DFT results

compound  symmetry  case  functional  calculated smallest direct gap [eV]  experiment
Cs₂ClBr  P4/mmm  -  HSE06  6.106  -
Sr2TiPbO6  Fm-3m  on the lattice of Ba2TiPbO6  HSE06  2.934  -
SnSiO₄  Cmmm  -  PBE  1.879  -
HfZr₂TiO₈  C222  -3% [100] uniaxial strain, lateral dimensions fixed  rev-vdW-DF2  3.052  -
Rb₂Pd₃S₄  Fmmm  constrained to the Rb₂Pt₃S₄ lattice  vdW-DF-cx  1.270  -
PbTiO3  Amm2  -  GW (G0W0@PBE)  4.177  -
Ge₂CO₂  I4̄m2  -  HSE06@PBE  2.749  -
Al₂PAs  R3m  at 3 GPa  PBE0@PBE  3.607  -
HgSiN2  I-42d  at 2.5 GPa  HSE06@PBE  2.381  -
cubic ZrO₂  -  -  GW (G0W0@PBE)  5.194  ZrO2 (monoclinic, P21/c): smallest direct gap 5.3 eV (electron energy loss spectroscopy)
beta-Si₃N₄  -  -1.6% [0001] uniaxial strain  HSE06@PBE  6.195  unstrained Si3N4 (γ, spinel, Fd-3m): band gap 5.05 eV (direct)
Zn₃STe₂  P3m1  -  PBEsol  0.366  -